Calculated properties

Formula	Space group	experiment	Functional	Atomic volume [Å^3/atom]
Ni$_{12}$Fe$_3$Li	Im$\bar{3}$m, cubic	-	DFT-r2SCAN	11
Fe$_2$SrO$_4$	P2$_1$/c, monoclinic	volume 14.32 Å³/atom (diffraction)	r²SCAN+U	14
PbLiCl$_3$	Cmcm, orthorhombic	-	r²SCAN+rVV10	22
SrLaMgRuO6	Pc	-	DFT-r2SCAN	12
RbIO4	I41/a	volume 19.04 Å³/atom (diffraction)	DFT-r2SCAN	19
HgIrGd$_2$	P4/mmm, tetragonal	-	r²SCAN+rVV10	23
V$_2$MnO$_5$	Cmcm, orthorhombic	-	r²SCAN+U	13
AlGeTe	R$\bar{3}$m, rhombohedral	-	vdW-DF-cx	28